tungsten molybdenum telluride (WMoTe4) [No. 8], atomically thin sheet, 2-layer slab / DFT (LDA) (remark: doubtful) / ionization potential: 5.09 eV
titanium niobium silicide (TiNbSi4) [No. 38], Ge replacing Si (site 4 of 4), dopant: Ge, 25% / revPBE / density of electronic states g(E) within roughly 0.4 eV on either side of the Fermi level: 0.421 states/eV per atom
B2CSe [No. 160], atomically thin sheet, 1L nanosheet / rev-vdW-DF2 / hole effective mass m_h* harmonically averaged over directions: 0.256 m_e
K2PdH4 [I4/mmm], neutral Pd vacancy, 35-atom cell, from the pure elements / DFT-PBEsol / formation energy: 1.27 eV
CuInSnGeO6 [R3] / DFT (LDA) (remark: doubtful: it includes the strain energy of another functional's geometry) / ΔH_f: -1.65 eV/atom
pyrite-type MgTe2 [No. 205], (111) face, 4.1 Å thick / PBE+D3(BJ) / computed E_g: 0.00 eV
orthorhombic ZnSb [Pbca], (010) surface, 11.7 Å film / MACE-MPA-0 (machine-learned potential) / surface energy per unit area: 0.33 J/m2
B2PN [No. 115] / SevenNet-l3i5 (machine-learned potential) (remark: doubtful: it relaxed to a cell whose proportions differ from the given one's by over 8%) / single-crystal elastic constant C44: 200.2 GPa / isotropic Poisson ratio (VRH): 0.244 / empirical Vickers hardness estimate: 23.51 GPa
SrZnO2 [Pnma] / rigid-ion Morse (force field) / V/N: 13.9 Å^3/atom; vs experiment: volume = 13.90 Å³/atom (diffraction)
indium gallium aluminum nitride (In3Ga2AlN6) [No. 8], neutral Ga-on-In antisite defect (site 1 of 3), 36-atom simulation cell, with respect to the elemental phases / DFT-PBEsol / formation energy: -1.37 eV
indium sulfide (InS) [No. 160], atomically thin sheet, 4-layer slab / PET-MAD-S 1.6+D3(BJ) (machine-learned potential) / energy of cleavage: 0.33 J/m2
cesium lithium vanadium sulfide (Cs2LiVS4) [No. 70] / HSEsol / computed min. direct gap: 2.578 eV
orthorhombic GeS [Pnma], sheet, 2 layers / DFT (LDA) / EA: 3.90 eV; vs experiment: GeS (Pnma): electron affinity = 4.11 eV (photoemission ionisation energy minus band gap)
B20 NiSi [No. 198], (001) face, 11.2 Å thick / WC / density of electronic states g(E) within roughly 0.2 eV on either side of the Fermi level: 0.347 states/eV per atom
cadmium zinc sulfide (CdZn5S6) [No. 156], P replacing S (site 2 of 6), 1 of 18 replaced / PET-MAD-S 1.6 (machine-learned potential) / energy of substitution: 2.13 eV
NbW3S8 [Pmm2], P substituting for S (site 3 of 4), 1 in 16 / SCAN (remark: doubtful: it includes the strain energy of another functional's geometry) / energy of substitution: 1.94 eV
magnesium zinc oxide (MgZnO2) [No. 115], Fe replacing Zn, 1 of 8 replaced / revPBE / net magnetic moment of the simulation cell (spin only): 4.074 μB / highest spin moment of any atom: 3.635 μB
SnGe3Si2N8 [Pm] / SevenNet-0+D3(BJ) (machine-learned potential) / G_H: 64.58 GPa / VRH Young's modulus: 169.0 GPa
Na2Au2TeSe [Amm2], (010) surface, 9.3 Å film / hybrid DFT (HSE06) / computed min. direct gap: 2.930 eV
tin platinum sulfide (SnPtS4) [No. 10] / rev-vdW-DF2 / computed min. direct gap: 1.049 eV
monoclinic HfO2 [No. 14], (001) face, 10.3 Å thick / TPSS (remark: doubtful: it includes the strain energy of another functional's geometry) / surface energy per unit area: 1.57 J/m2
MgO [Fm-3m] / revTPSS / ΔH_f: -2.80 eV/atom; vs experiment: formation enthalpy = -601.7 kJ/mol (298.15 K, coarse-grained)
GeSi3 [No. 12], (001) face, H-capped slab of thickness 13.4 Å / HSE06@PBE / EA: 3.44 eV
Sn2CGe [R3m], neutral Ge vacancy, 28-atom cell / DFT-PBE / density of electronic states g(E) within roughly 0.4 eV on either side of the Fermi level: 0.209 states/eV per atom